Simulation summary

GaAl2BN4 in I-4 / PET-OMat-S (machine-learned potential) / formation energy: -1.00 eV/atom
MgBiO<sub>3</sub> in R-3, #148, +1% biaxial strain in the (10-10) plane / HSE06 / lattice constant c: 15.11 Å / density: 6.923 g/cm³ / mean distance to the nearest neighbour: 2.079 Å / shortest distance from Bi to its first shell of neighbours: 2.110 Å / longest distance from Bi to its first shell of neighbours: 2.357 Å / strain normal to the (10-10) plane: -0.691 %
NbS<sub>2</sub>IBr in P-1, #2 / rVV10 / mean electron effective mass: 1.23 m_e
CsRb3Ni2O4 in Amm2 / r2SCAN / volume: 23.6 Å³/atom
BaPtGaSn<sub>2</sub> in Fmm2, #42 / r2SCAN / volume: 25.2 Å³/atom
HgBe2SSe2 in P3m1 / PBEsol / mean electron effective mass: 0.13 m_e
Cd<sub>2</sub>HgZnSTe<sub>3</sub> in Amm2, #38 / PBEsol / shear modulus (Hill average): 15.39 GPa / Young's modulus (Hill average): 41.43 GPa / highest zone-centre vibration of the computed cell: 240.3 cm⁻¹ / energy of mixing from Cd3ZnSTe3 and Hg3ZnSTe3 in the Amm2 structure: -6.120 meV/atom / Poisson's ratio (Hill average): 0.346 / longitudinal speed of sound in a polycrystal: 3.240 km/s
Al5P2AsSb2 in R3m, -2% biaxial strain in the (0001) plane / PBEsol / energy relative to the unstrained cell: 8.955 meV/atom / mean in-plane stress, positive in tension: -3.047 GPa
Mo<sub>3</sub>PdSe<sub>8</sub> in R-3, #148 / PBEsol+SOC / density of states within about 0.4 eV of the Fermi level: 0.606 states/eV per atom / largest spin moment on one atom: 1.101 μB / largest orbital moment on one atom, in size: 0.010 μB
NbCo4Ag in F-43m / vdW-DF (remark: doubtful) / volume: 13.4 Å³/atom
O1-NiO<sub>2</sub> in P-3m1, #164, -0.75% uniaxial strain along [1-100] / DSH / computed smallest direct gap: 2.834 eV
Ge2SiC in P-4m2, +1.5% uniaxial strain along [110] / GFN1-xTB (tight binding) / volume: 18.0 Å³/atom
SnGe<sub>3</sub> in P3m1, #156, -3% uniaxial strain along [11-20], other dimensions held / MACE-MPA-0 (machine-learned potential) / energy relative to the unstrained cell: 7.885 meV/atom / uniaxial stress, positive in tension: -3.300 GPa
Ba<sub>6</sub>ZrSe<sub>8</sub> in Fm-3m, #225 / vdW-DF3-opt1 / computed band gap: 1.83 eV
SrPtF in R-3m, #166 / PBEsol / formation energy: -2.21 eV/atom
TaNbV2C2 in P3m1 / MACE-MPA-0 (machine-learned potential) / shear modulus (Hill average): 75.61 GPa / Young's modulus (Hill average): 205.1 GPa / elastic constant C11: 391.1 GPa / elastic constant C12: 145.8 GPa / elastic constant C13: 164.7 GPa / elastic constant C33: 409.7 GPa
Cd<sub>3</sub>HgSTe<sub>3</sub> in P3m1, #156, -1.5% uniaxial strain along [11-20], other dimensions held / SOGGA11-X / computed band gap: 2.10 eV
AuSnSb in Pmn2<sub>1</sub>, #31 / PBEsol (remark: without LO-TO splitting) / highest zone-center phonon frequency: 167 cm-1
BaLa<sub>2</sub>Ca<sub>3</sub> in P4/mmm, #123 / PBEsol / computed band gap: 0.00 eV
BN in P-6m2, #187, +1.5% uniaxial strain along [0001] / HSE06 / computed smallest direct gap: 5.858 eV; vs experimental value: BN (hexagonal (layered), P63/mmc): smallest direct gap = 6.42 eV (film, 300 K, photocurrent excitation spectroscopy)
TiW<sub>2</sub>O<sub>8</sub> in P-3m1, #164, on the lattice of HfW2O8 / HSE06+D3 / lowest optical phonon at the zone centre (negative if imaginary): 68.81 cm⁻¹
Zr2TaRh in Cmmm / LDA / density of states within about 0.4 eV of the Fermi level: 0.912 states/eV per atom
InSbSe<sub>3</sub> in Cmc2<sub>1</sub>, #36 / r2SCAN+D3(BJ) / lattice constant a: 3.951 Å / lattice constant b: 19.79 Å / lattice constant c: 6.823 Å / density: 5.894 g/cm³ / mean distance to the nearest neighbour: 2.718 Å; vs experimental value: InSbSe3 (α, orthorhombic): density = 6.07 g/cm³
full-Heusler CrCo<sub>2</sub>Al / r2SCAN / net magnetic moment: 0.75 μB/atom; vs experimental value: saturation moment per atom = 0.325 μB (approximate value, sample possibly site-disordered)
Ti<sub>2</sub>ZnPb in P4/mmm, #123 / HSE06 / lowest optical phonon at the zone centre (negative if imaginary): 125.8 cm⁻¹
SnHg<sub>3</sub>STe<sub>3</sub> in Pmm2, #25 / PBEsol / density: 8.907 g/cm³ / mean distance to the nearest neighbour: 2.835 Å / lattice constant a: 4.215 Å / lattice constant b: 8.466 Å / lattice constant c: 5.932 Å / mean distance from the Hg site to its first shell of neighbours: 2.974 Å
KNa<sub>4</sub>CuO<sub>2</sub>Se in P4/mmm, #123 / MACE-MPA-0+D3(BJ) (machine-learned potential) (remark: without LO-TO splitting) / highest zone-center phonon frequency: 647 cm-1
Ga<sub>3</sub>SbN<sub>2</sub> in Cmc2<sub>1</sub>, #36 / HSE06 / computed band gap: 1.33 eV
YTiO in P4/nmm, #129 / r2SCAN / density of states within about 0.2 eV of the Fermi level: 0.881 states/eV per atom
MgScCu in P-62m, #189, on the lattice of MgScRh / optB86b-vdW / density of states within about 0.2 eV of the Fermi level: 0.970 states/eV per atom
3R-TaS2 in R3m, +2% biaxial strain in the (0001) plane / HSE06+D3(BJ) (remark: without LO-TO splitting) / highest zone-center phonon frequency: 418 cm-1; vs experimental value: unstrained TaS2 (2H, P63/mmc): highest zone-centre phonon = 400 cm⁻¹ (Raman spectroscopy)
Mg<sub>2</sub>Zn<sub>3</sub>STe<sub>4</sub> in R3m, #160 / PET-OMAD-S+D3(BJ) (machine-learned potential) / volume: 27.1 Å³/atom